crystal, symmetry, case, functional, volume [Å3/atom], lab value
Ag1 Au1 Mg5 Zn5, "Pm, No. 6", under biaxial strain of -1% in the (010) plane, PET-MAD-S 1.6 (machine-learned potential), 17.7, -
TiSn3O8, P2, -, PET-OMat-S (machine-learned potential), 11.9, -
Al1 B3 N4, "Imm2, No. 44", -, PET-MAD-S 1.6+D3(BJ) (machine-learned potential), 10.2, -
As1 In5 P4, "Imm2, No. 44", uniaxially strained by -3% along [010], PBE+D4, 26.0, -
cubic CsCdBr3, -, -, LDA, 32.0, volume 30.28 Å³/atom (diffraction)
Al8P3As5, Pm, -, PBEsol, 22.0, -
TiCoNi2Al2, P3m1, +2% biaxial strain in the (0001) plane, WC, 12.5, -
Al1 N2 Sc1, "P4/mmm, No. 123", under biaxial strain of -1% in the (001) plane, PBE, 10.1, -
Pb4 Se1 Te3, "Pm-3m, No. 221", -, GFN1-xTB (tight binding), 29.2, -
Nb2 O6 Pb1 Sn1, "P4/mmm, No. 123", -, PBEsol, 13.1, -
bcc W, -, -, rev-vdW-DF2, 15.9, volume 15.85 Å³/atom (diffraction)
Mn1 Nb1 P1, "Pnma, No. 62", uniaxially strained by -3% along [010], PBE, 13.1, -
rock salt TiN, "Fm-3m, No. 225", -, SCAN, 9.5, volume 9.51 Å³/atom (diffraction)
Cd1 Mg1 O4 Zn2, "C2, No. 5", Amm2-ordered, LDA, 13.1, -
rock salt HfN, -, at p = 10 GPa, CHGNet 0.3.0 (machine-learned potential), 11.2, HfN (Fm-3m) at ambient pressure: volume 11.53 Å³/atom (diffraction)
Ba1 O6 Sr1 Ti2, "Fm-3m, No. 225", -, PET-OMat-S (machine-learned potential), 12.7, -
Li1 O4 V2, "P21/m, No. 11", -, PBE, 11.1, "Li1 O4 V2 (Fd-3m): volume 10.00 Å³/atom (295 K, diffraction)"
Ba2 O9 Sr1 Ti3, "Cmmm, No. 65", -, PBE, 12.8, -
NiAs-type ScTe, -, under biaxial strain of +2% in the (0001) plane, AM05, 25.1, -
HfTiGe2O8, Immm, -, PBE, 10.8, -
ilmenite-type NaNbO3, -, -, PET-OMAD-S (machine-learned potential), 12.9, volume 12.83 Å³/atom (diffraction)
Ni1 Pd1 Si4 Ti2, "Pm, No. 6", at p = 3 GPa, r²SCAN, 13.8, -
O5 S1 Ti1, "Pnma, No. 62", under biaxial strain of +1.6% in the (001) plane, PBEsol, 14.0, "unstrained O5 S1 Ti1 (Pnma): volume 12.95 Å³/atom (298 K, diffraction)"
cubic SrTiO3, Pm-3m, -, PET-OMat-S (machine-learned potential), 12.3, volume 11.85 Å³/atom (diffraction)
Ge2 Si1 Sn1, "R3m, No. 160", uniaxially strained by -0.8% along [0001], GFN1-xTB (tight binding), 25.3, -
Al3BN4, P3m1, at 4 GPa, LDA, 9.0, -
PbGeC2, P-4m2, +2% uniaxial strain along [110], PBE, 15.7, -
Mo5 W1, "P4/mmm, No. 123", -, LDA, 15.2, -
InBNP, P3m1, -, MACE-MPA-0 (machine-learned potential), 14.2, -
O2 Ti1, "Pnma, No. 62", -, PET-OMat-S (machine-learned potential), 17.2, O2 Ti1 (P42/mnm): volume 10.41 Å³/atom (diffraction)
Bi2 Pd1, "I4/mmm, No. 139", -, optB88-vdW, 25.9, volume 24.46 Å³/atom (diffraction)
Sc2Ge2Te5, P-3m1, at 2 GPa, rev-vdW-DF2, 27.2, -